NaEuPt2Tl (space group Cc)
functional: r2SCAN meta-GGA
total magnetic moment per atom: 1.38 Bohr magnetons per atom

potassium tetrafluoroiodate (space group Pm-3m, #221)
functional: DFT (PBE)
total magnetic moment per atom: 0.00 Bohr magnetons per atom

TlAg3S2 (space group P-3m1)
functional: HSEsol
total magnetic moment per atom: 0.00 Bohr magnetons per atom

rhodium oxyhydroxide (space group P2<sub>1</sub>2<sub>1</sub>2<sub>1</sub>, #19)
functional: r2SCAN meta-GGA
total magnetic moment per atom: 0.00 Bohr magnetons per atom

K<sub>2</sub>SiP<sub>2</sub> (space group Ibam, #72)
functional: r2SCAN+rVV10
total magnetic moment per atom: 0.00 Bohr magnetons per atom

HfTiO4 (space group C2/c)
functional: r2SCANh
total magnetic moment per atom: 0.00 Bohr magnetons per atom

Ti<sub>4</sub>MoC<sub>5</sub> (space group I4/m, #87)
functional: r2SCAN meta-GGA
total magnetic moment per atom: 0.00 Bohr magnetons per atom

BaSrTiGeO<sub>6</sub> (space group F-43m, #216)
functional: r2SCAN meta-GGA
total magnetic moment per atom: 0.00 Bohr magnetons per atom

TlBiCdF<sub>6</sub> (space group P-6, #174)
functional: HSE06 hybrid DFT
total magnetic moment per atom: 0.00 Bohr magnetons per atom

LiMn<sub>2</sub>AsS (space group P4/nmm, #129)
functional: r2SCAN meta-GGA
total magnetic moment per atom: 0.00 Bohr magnetons per atom

Pb<sub>2</sub>FeRuO<sub>6</sub> (space group R3, #146)
functional: r2SCAN+rVV10
total magnetic moment per atom: 0.00 Bohr magnetons per atom

HBO2 (space group Cc)
functional: r2SCAN0
total magnetic moment per atom: 0.00 Bohr magnetons per atom

CsGaO<sub>2</sub> (space group I-42d, #122)
functional: r2SCAN meta-GGA
total magnetic moment per atom: 0.00 Bohr magnetons per atom

Ca<sub>2</sub>CoSnO<sub>6</sub> (space group P2<sub>1</sub>/c, #14)
functional: DFT (PBE)
total magnetic moment per atom: 0.00 Bohr magnetons per atom

LaPdBi (space group P6<sub>3</sub>mc, #186)
functional: r2SCAN meta-GGA
total magnetic moment per atom: 0.00 Bohr magnetons per atom

Cs<sub>4</sub>BiH (space group Cmc2<sub>1</sub>, #36)
functional: r2SCAN+rVV10
total magnetic moment per atom: 0.00 Bohr magnetons per atom

TlThF<sub>5</sub> (space group P-1, #2)
functional: r2SCAN meta-GGA
total magnetic moment per atom: 0.00 Bohr magnetons per atom

CoMn<sub>2</sub>F<sub>6</sub> (space group P-31m, #162)
functional: r2SCAN+U
total magnetic moment per atom: 0.78 Bohr magnetons per atom

CsAgHgTe<sub>2</sub> (space group Cmme, #67)
functional: r2SCAN+rVV10
total magnetic moment per atom: 0.00 Bohr magnetons per atom

TiTaC2 (space group P4/mmm)
functional: r2SCAN meta-GGA
total magnetic moment per atom: 0.00 Bohr magnetons per atom

LiSc<sub>2</sub>Al<sub>9</sub> (space group P4/mmm, #123)
functional: DFT (PBE)
total magnetic moment per atom: 0.00 Bohr magnetons per atom

Th<sub>2</sub>ZnAl<sub>3</sub> (space group P6/mmm, #191)
functional: r2SCAN meta-GGA
total magnetic moment per atom: 0.00 Bohr magnetons per atom

LaBi(BO<sub>3</sub>)<sub>2</sub> (space group Pc, #7)
functional: DFT (PBE)
total magnetic moment per atom: 0.00 Bohr magnetons per atom

LiBaCuS<sub>2</sub> (space group P4/nmm, #129)
functional: r2SCAN+rVV10
total magnetic moment per atom: 0.00 Bohr magnetons per atom

Ba2O (space group Ibam)
functional: DFT (PBE)
total magnetic moment per atom: 0.00 Bohr magnetons per atom

dibarium ferrite (space group C2, #5)
functional: r2SCAN meta-GGA
total magnetic moment per atom: 0.00 Bohr magnetons per atom

Eu<sub>2</sub>Ru<sub>3</sub>IrAs<sub>4</sub> (space group C222, #21)
functional: r2SCAN meta-GGA
total magnetic moment per atom: 1.41 Bohr magnetons per atom

PbThF6 (space group Pmma)
functional: r2SCAN+rVV10
total magnetic moment per atom: 0.00 Bohr magnetons per atom

LaSi2 (space group P42/mmc)
functional: r2SCAN meta-GGA
total magnetic moment per atom: 0.00 Bohr magnetons per atom

SrTi(BO<sub>3</sub>)<sub>2</sub> (space group R-3c, #167)
functional: r2SCAN meta-GGA
total magnetic moment per atom: 0.00 Bohr magnetons per atom

Li<sub>3</sub>La<sub>3</sub>Sb<sub>4</sub> (space group R-3m, #166)
functional: r2SCAN meta-GGA
total magnetic moment per atom: 0.00 Bohr magnetons per atom

Ba<sub>4</sub>CoRe<sub>2</sub>O<sub>12</sub> (space group R-3m, #166)
functional: r2SCAN meta-GGA
remark: the magnetic order is undecided
total magnetic moment per atom: 0.16 Bohr magnetons per atom
expt.: saturation moment per atom = 0.08421 μB (powder, 1.8 K, SQUID saturation magnetization)